| crystal | space group | system | functional | remark | result | measured |
|---|---|---|---|---|---|---|
| C3H12InN | R3m | - | HSE06+D3(BJ) | - | theoretical minimum direct band gap 5.944 eV | - |
| Zn2STe | I-42d | - | DFT-HSE06 | - | theoretical minimum direct band gap 2.499 eV | - |
| SrHOCl | C2/m | - | DFT-HSE06 | - | theoretical minimum direct band gap 6.425 eV | - |
| Bi3O4Cl | P4/mmm | on the lattice of Bi3O4Br | DFT-r2SCAN | - | theoretical minimum direct band gap 1.988 eV | - |
| CsHBr2 | I4/mcm | +1.5% shear strain between [110] and [001] | DFT-PBEsol | - | theoretical minimum direct band gap 4.557 eV | - |
| ZnPdC4N4 | P42/mcm | at 3 GPa | DFT-HSE06 | - | theoretical minimum direct band gap 5.383 eV | - |
| KCsGe2As2 | P3m1 | - | MVS | - | theoretical minimum direct band gap 0.991 eV | - |
| Hg4SSe2Te | P-4m2 | on the lattice of Cd4SSe2Te | ωB97X | - | theoretical minimum direct band gap 4.084 eV | - |
| Ge4Se3Te | Pm | - | GW (G₀W₀@r2SCAN) | - | theoretical minimum direct band gap 1.022 eV | - |
| CsNaI2O6 | Pm | - | DD-RSH-CAM | - | theoretical minimum direct band gap 6.050 eV; median energy of optical transitions 11.35 eV | - |
| C6H4F8N2O6 | P-1 | - | vdW-DF-C09 | - | theoretical minimum direct band gap 4.242 eV | - |
| BaS | P63/mmc | - | DFT-HSE06 | - | theoretical minimum direct band gap 3.165 eV; VRH shear modulus G 22.97 GPa; Young's modulus (Voigt–Reuss–Hill average) 58.45 GPa; stiffness matrix element C11 67.48 GPa; stiffness matrix element C12 31.51 GPa; stiffness matrix element C13 22.18 GPa | BaS (NaCl type, Fm-3m): smallest direct gap 3.94 eV (single crystal, 2 K, direct gap at X point) |
| CaZrSeO6 | P312 | +0.8% biaxial strain in the (11-20) plane | DFT-HSE06 | - | theoretical minimum direct band gap 4.081 eV; elastic strain energy 1.062 meV atom⁻¹; mean in-plane stress σ_∥ (positive = tensile) 1.329 GPa | - |
| Ag4Cl2IBr | I-4 | - | DFT-r2SCAN | - | theoretical minimum direct band gap 1.612 eV | - |
| C24H28N2O4 | C2/c | - | HSE06+D3(BJ) | - | theoretical minimum direct band gap 2.427 eV | - |
| ZnCu2GeS2Se2 | Fmm2 | - | SOGGA11 | doubtful: the gap is so narrow that the bands may be crossed or inverted | theoretical minimum direct band gap 0.100 eV | ZnCu2GeS2Se2 (alloy, I-4): band gap 1.69 eV (film, external quantum efficiency edge) |
| Ga4BPAs4 | Imm2 | -1% biaxial strain in the (100) plane | DFT-HSE06 | - | theoretical minimum direct band gap 1.005 eV; elastic strain energy 2.515 meV atom⁻¹; mean in-plane stress σ_∥ (positive = tensile) -1.979 GPa | - |
| Nb3VSe10 (niobium vanadium selenide) | Pm | +2% biaxial strain in the (001) plane | HSE03 | - | theoretical minimum direct band gap 0.341 eV | - |
| ZrHfSe2Te2 | P-3m1 | +1% biaxial strain in the (0001) plane | HSE06+D3(BJ) | - | theoretical minimum direct band gap 1.006 eV | - |
| Zr2Hf2Se7Te | Cm | - | r2SCAN+D3(BJ) | doubtful: the gap is so narrow that the bands may be crossed or inverted | theoretical minimum direct band gap 0.125 eV | - |
| Cs2NaYbCl6 (cesium sodium ytterbium chloride) | Fm-3m | -2.4% biaxial strain in the (001) plane | DFT-HSE06 | 4f levels left out | theoretical minimum direct band gap 6.802 eV; elastic strain energy 5.651 meV atom⁻¹; mean in-plane stress σ_∥ (positive = tensile) -1.210 GPa | - |
| Sr2ZnO2I2 | C2/m | - | DFT-r2SCAN | - | theoretical minimum direct band gap 4.015 eV | - |
| SrBi2S4 (strontium bismuth sulfide) | R-3m | on the lattice of CaBi2S4 | rev-vdW-DF2 | - | theoretical minimum direct band gap 0.923 eV | - |
| Zn4P6N12S | I-43m | - | DFT (LDA) | - | theoretical minimum direct band gap 4.496 eV | - |
| CaB2GeO6 | R-3 | - | DFT-HSE06 | - | theoretical minimum direct band gap 6.997 eV | - |
| Ta2LuYN4O2 | Fmm2 | on the lattice of LaLuTa2N4O2 | DFT-HSE06 | - | theoretical minimum direct band gap 2.077 eV; median energy of optical transitions 5.691 eV | - |
| pyrite-type SiO2 | - | - | DFT-r2SCAN | - | theoretical minimum direct band gap 5.351 eV | SiO2 (P42/mnm): optical gap 8.75 eV (single crystal, 290 K, optical absorption threshold) |
| Ca2TiO4 (calcium titanium oxide) | P4122 | +0.5% uniaxial strain along [001] | DFT-PBEsol | - | theoretical minimum direct band gap 3.215 eV | - |
| K2SrZn2S4 | C2/m | - | evGW@r2SCAN | - | theoretical minimum direct band gap 4.472 eV | - |
| InVO4 | Cmcm | - | r2SCAN+rVV10 | - | theoretical minimum direct band gap 3.688 eV | - |
| Au2TlInS4 (gold thallium indium sulfide) | P2221 | - | DFT-r2SCAN | doubtful: the gap is so narrow that the bands may be crossed or inverted | theoretical minimum direct band gap 0.264 eV | - |
| Hg2Zn4SSe5 | Cm | - | DFT-HSE06 | - | theoretical minimum direct band gap 1.379 eV | - |